Measurements on bulk SnSe (orthorhombic layered Pmcn, Pnma) find a smallest direct gap of 1.05 eV (300 K, polarised white-light reflection/transmission). A sheet of alpha-SnSe (Pnma) (2 layers) was studied in PBE, where its calculated direct gap Eg,dir equals 1.000 eV.
Within PBE+D4, the (112̄0) face of ordered Ga₀.₅Al₀.₅As (P3m1) (8.0 Å film) is found to have a calculated direct gap Eg,dir of 1.684 eV.
In experiments on bulk In2O3 (cubic, Ia-3), the band gap is 2.8 eV (direct). The (0001) face of corundum-type indium(III) oxide (7.3 Å film) was studied in PBE, where its calculated direct gap Eg,dir equals 1.685 eV.
Experimentally, bulk GeO2 (hexagonal, quartz type, P3121) has a band gap of 6.6 eV. Within HSE06, the (0001) face of α-quartz germania (9.6 Å film) is found to have a calculated direct gap Eg,dir of 5.158 eV.